First-principles data

MgAs4 (space group P21/c) by r2SCANh => calculated E_gap 0.80 eV
Ca-Cu-Au-Ga compound Ca4Cu3AuGa2 (space group #8), +1% biaxial strain in the (001) plane by hybrid DFT (HSE06) => calculated E_gap 0.00 eV
wakefieldite (YVO4) by hybrid DFT (HSE06) => calculated E_gap 4.49 eV [measured: band gap 3.8 eV (zircon, single crystal, optical absorption and reflectance)]
Y2In2Se (yttrium indium selenide) (space group #12) by DFT (PBEsol) => calculated E_gap 0.00 eV